DFT results

| Formula | Symmetry | Case | expt. | Method | Calculated widest gap near the Fermi level [eV] | Calculated gap between filled and empty levels [eV] |
|---|---|---|---|---|---|---|
| monoclinic InPS<sub>4</sub> | C2 | arsenic-on-phosphorus substitution, +0.75% biaxial strain in the (100) plane, 1/5 doping | undoped InPS4 (I-4): band gap = 3.44 eV | r2SCAN+D3(BJ) | 2.406 | 2.406 |
| In2GaAlO6 | P-6m2 | neutral O vacancy (next to 1 Al), 30-atom cell | - | GGA-PBE | 0.841 | 0.410 |